DFT results

r2SCAN run on HfMnIrGe [F-43m], on the lattice of TiMnIrGe finished: average nearest-neighbor distance = 2.585 angstrom, Hf-site bond length averaged over the 8 nearest neighbours = 2.585 angstrom
PBEsol run on Ba2LaSbO6 [R-3, no. 148] (remark: without LO-TO splitting) finished: top zone-centre optical mode = 708 cm^-1
BLYP+SOC run on Sc5Co4Si [P4/mmm, no. 123] finished: near-Fermi-level density of states (DOS, window half-width ≈ 0.2 eV) = 0.432 states/eV per atom, largest atomic spin magnetic moment = 0.611 μ_B, maximum absolute local orbital moment = 0.025 μ_B
PBEsol run on La2FeO4 [I4/mmm, no. 139] finished: volume per atom = 13.0 A^3/atom
DD-PBE0 run on CsBrF6 [R-3m, no. 166], +3% strain along the [0001] axis, no transverse cell relaxation finished: calculated bandgap = 7.76 eV
SevenNet-0 (machine-learned potential) run on Hf4BO3 [Pm-3m] finished: formation enthalpy = -1.95 eV per atom
PBEsol run on AuIn5S4Se4 [P-42m, no. 111] (remark: doubtful: the gap is so narrow that the bands may be inverted) finished: hole eff. mass (directional harmonic avg.) = 0.286 m0
LDA run on ordered Zr0.5Ti0.5O2 [R-3m, no. 166] finished: formation enthalpy = -3.52 eV per atom; vs measured: ZrTiO4 (Pbcn): formation enthalpy = -2024.1 kJ/mol, or -3.4964 eV/atom (298 K)
HSE06 run on C11b Cr2Al [I4/mmm, no. 139], uniaxially strained by -2% along [100] finished: near-Fermi-level density of states (DOS, window half-width ≈ 0.2 eV) = 0.468 states/eV per atom, mean carrier speed at the Fermi energy = 4.865 10⁵ m/s
r2SCAN+D3(BJ) run on alpha-N [Pa-3], at 8 GPa finished: calculated minimum vertical band gap = 6.808 eV; vs measured: N2 (Pa-3): optical gap = 8.5 eV (film, 6 K, VUV absorption)
r2SCAN run on CoNiIn12 [I4/mmm, no. 139], biaxially strained by -0.75% in the (110) plane finished: unit-cell edge length a = 6.335 angstrom, cell parameter along the c axis = 16.01 angstrom, ρ = 7.729 g/cm³, average nearest-neighbor distance = 2.824 angstrom, min. In–1NN distance = 2.678 angstrom, maximum distance from In to its first-shell neighbors = 3.383 angstrom
HSE06 run on CuNiO2 [C2/m, no. 12], 120° spin spiral finished: largest atomic spin magnetic moment = 1.647 μ_B
MACE-MPA-0 (machine-learned potential) run on CuAlTe2 [R3m] finished: arithmetic mean of the Voigt and Reuss shear moduli = 17.78 GPa, VRH Young's modulus = 47.36 GPa, single-crystal elastic constant C11 = 78.08 GPa, single-crystal elastic constant C12 = 39.30 GPa, single-crystal elastic constant C13 = 27.45 GPa, single-crystal elastic constant C33 = 78.11 GPa
PET-OMat-S (machine-learned potential) run on ScNbMn4 [P4/mmm, no. 123] finished: volume per atom = 13.7 A^3/atom
rev-vdW-DF2 run on MgBePbSiAs4 [C2, no. 5] (remark: doubtful: it includes the strain energy of another functional's geometry) finished: formation enthalpy = -0.11 eV per atom
mBJ run on wurtz-stannite MgCu2SiSe4, biaxially strained by +3% in the (010) plane finished: calculated bandgap = 1.46 eV
B1WC run on tetradymite Bi2Te2S finished: calculated minimum vertical band gap = 0.762 eV; vs measured: band gap = 0.22 eV (polycrystal, from the Seebeck coefficient against temperature)
r2SCAN run on Sc2GeS4 [Fd-3m], on the lattice of Sc2GeSe4 finished: bulk modulus B0 = 38 GPa
PBEsol run on ZnBi2O6 [C2, no. 5] finished: formation enthalpy = -0.94 eV per atom
SevenNet-l3i5 (machine-learned potential) run on double perovskite Ba2CuOsO6, (001) in-plane biaxial strain of -4.5%, no out-of-plane cell relaxation (remark: doubtful) finished: total energy per atom referenced to zero strain = 42.89 meV/atom, average in-plane stress (tensile positive) = -11.70 GPa
DD-PBE0 run on CaMgPF [P4/nmm, no. 129] finished: calculated minimum vertical band gap = 2.553 eV
HSE06 run on AmO2 [Fm-3m], +2.25% biaxial strain in the (001) plane, other dimensions held (remark: doubtful) finished: calculated bandgap = 0.59 eV
rVV10 run on C2H4As4 [Cc, no. 9] finished: formation enthalpy = 0.09 eV per atom
HLE17 run on AlAu3O6 [C2/m, no. 12] finished: calculated minimum vertical band gap = 1.157 eV